DFT results

MACE-MPA-0+D3(BJ) (machine-learned potential) run on trigonal PtS₂ (P3̄m1), uniaxially strained by -1.5% along [112̄0] (remark: doubtful: it relaxed to a cell whose proportions differ from the given one's by over 8%; without LO-TO splitting) finished: maximum zone-center phonon frequency (no LO-TO splitting) = 327 1/cm; vs experiment: PtS2 (P-3m1): highest zone-centre phonon 343 cm⁻¹ (film, Raman)
GW (G0W0 from PBE) run on SbB3O6 (C2) finished: calculated Eg^dir = 6.357 eV
PBEsol0 run on orthorhombic VInSr₂S₆ (Pmm2), pressurized to 2 GPa finished: calculated bandgap = 1.10 eV
GGA-PBEsol run on monoclinic In₂CuAuO₄ (C2/m), uniaxially strained by -1.6% along [100] finished: ΔE vs. the undeformed cell = 2.205 meV atom⁻¹, axial stress under uniaxial loading (tensile positive) = -2.845 GPa
PET-OMAD-S (machine-learned potential) run on orthorhombic Sn₄S₂SeTe (Cmmm) finished: average volume per atom = 26.3 Å³ per atom
MACE-MPA-0 (machine-learned potential) run on orthorhombic NbTaO₄ (Cmmm) (remark: without LO-TO splitting) finished: maximum zone-center phonon frequency (no LO-TO splitting) = 618 1/cm
PET-OMat-S (machine-learned potential) run on TaWC2 (R-3m) finished: average volume per atom = 10.8 Å³ per atom
MACE-MPA-0 (machine-learned potential) run on GaLu3O6 (R3) finished: average volume per atom = 12.7 Å³ per atom
LDA run on orthorhombic TiZrSi₂ (Pmn2₁), uniaxially strained by -4.5% along [010] (remark: doubtful: the average over energy may be far from the value at the Fermi level itself, and can even change the other way) finished: density of electronic states g(E) within roughly 0.2 eV on either side of the Fermi level = 0.306 states/eV per atom
GGA-PBEsol run on trigonal GaScCu₂O₄ (P3̄m1), pressurized to 3 GPa finished: average volume per atom = 11.6 Å³ per atom
PET-OMat-S (machine-learned potential) run on trigonal MgB₂H₈ (P3̄m1) (remark: doubtful: it includes the strain energy of another functional's geometry) finished: E_form = -0.12 eV per atom
GGA-PBEsol run on monoclinic ZnCdCs₂O₃ (Pc), biaxially strained by +3% in the (100) plane finished: first-shell Cs bond distance (max.) = 3.170 Å, strain perpendicular to the (100) plane = -2.541 %
PBE+D3(BJ) run on trigonal Mg₃S₂Se (P3m1) finished: calculated Eg^dir = 2.460 eV
vdW-DF-cx run on rhombohedral Ga₆P₅As (R3) finished: average volume per atom = 21.3 Å³ per atom
GFN1-xTB (tight binding) run on monoclinic SiGe (Cm), biaxially strained by +1% in the (001) plane (remark: doubtful: the gap is so narrow that the bands may be inverted) finished: electron effective mass m* = 0.28 m_e
TPSS run on HfPdSi (Pnma) finished: calculated bandgap = 0.00 eV
PET-MAD-S 1.6+D3(BJ) (machine-learned potential) run on tetragonal Li₄AsH (I4₁/a), uniaxial [001] strain of -2.25%, laterally clamped finished: ΔE vs. the undeformed cell = 1.879 meV atom⁻¹, axial stress under uniaxial loading (tensile positive) = -1.827 GPa
GGA-PBEsol run on orthorhombic PdCoFe₂ (Pmmm) finished: density of electronic states g(E) within roughly 0.2 eV on either side of the Fermi level = 1.022 states/eV per atom, Fermi velocity averaged over the Fermi surface = 2.835 10⁵ m/s, spin polarisation of the electronic states near the Fermi level = -69.15 %, maximum local spin moment = 2.711 μ_B
r²SCAN run on monoclinic GaAgSeTe (Cm), uniaxially strained by -1.6% along [001] finished: unit-cell parameter a = 11.83 Å, b-axis length = 3.973 Å, c = 4.143 Å, theoretical density = 6.853 g/cm³, average nearest-neighbour interatomic distance = 2.630 Å, shortest Te–X distance (X in the first shell) = 2.781 Å
GGA-PBEsol run on trirutile Ta₂MgO₆, uniaxially strained by -1.6% along [001] (remark: doubtful: the k-points may have missed a band edge, or a crossing of bands) finished: electron effective mass m* = 1.28 m_e
HSE run on tetragonal TaAlO₄ (P4̄m2), pressurized to 4.5 GPa finished: calculated Eg^dir = 4.615 eV
GGA-PBE run on Hf2ZrSnSe8 (I-42m) finished: calculated Eg^dir = 0.744 eV
GGA-PBEsol run on rhombohedral SnGeCS (R3m) finished: average volume per atom = 19.1 Å³ per atom
GGA-PBEsol run on hexagonal RhHfGe (P6̄2m), biaxially strained by +3% in the (101̄0) plane finished: calculated bandgap = 0.00 eV
GGA-PBEsol run on cubic perovskite ZrCaO₃ finished: calculated bandgap = 3.22 eV
PET-MAD-S 1.6 (machine-learned potential) run on orthorhombic PdPtCl₈ (Imm2) (remark: without LO-TO splitting) finished: maximum zone-center phonon frequency (no LO-TO splitting) = 366 1/cm
PET-OMat-S (machine-learned potential) run on HgZn7SeTe7 (Pm), -1% uniaxial strain along [001] finished: ΔE vs. the undeformed cell = 0.729 meV atom⁻¹, axial stress under uniaxial loading (tensile positive) = -0.786 GPa
LDA run on YAlN2 (R-3m) (remark: without LO-TO splitting) finished: maximum zone-center phonon frequency (no LO-TO splitting) = 637 1/cm
GGA-PBE run on Zr3VN (Cmcm) finished: magnetic moment = 0.45 μ_B/atom
PBE+D3(BJ) run on 1T-SnSe2 (P-3m1), +2.4% biaxial strain in the (0001) plane, other dimensions held finished: lowest zone-center optical phonon frequency (negative if imaginary) = 121.4 1/cm
LDA run on orthorhombic NbTaN₂ (Pmm2), pressurized to 10 GPa finished: average volume per atom = 10.2 Å³ per atom
PET-OMat-S (machine-learned potential) run on cubic Fe₂GeS₄ (Fd3̄m), biaxially strained by -0.8% in the (001) plane finished: ΔE vs. the undeformed cell = 1.326 meV atom⁻¹, average in-plane stress (tensile positive) = -1.611 GPa